Computed values

monoclinic NiMnCl$_2$I$_2$ (Cm, No. 8), under uniaxial strain of +1.6% in the [001] direction / DFT-LDA / cell volume per atom 23 Å^3/atom
wurtzite CdTe / SCAN / cell volume per atom 35 Å^3/atom [experiment: CdTe (F-43m): volume = 34.01 Å³/atom (diffraction)]
trigonal MoZrHf$_2$N$_4$ (P3m1, No. 156) / MACE-MPA-0 (machine-learned potential) / cell volume per atom 12 Å^3/atom
Cd2MgS2Se (P3m1) / PET-OMAD-S (machine-learned potential) / cell volume per atom 25 Å^3/atom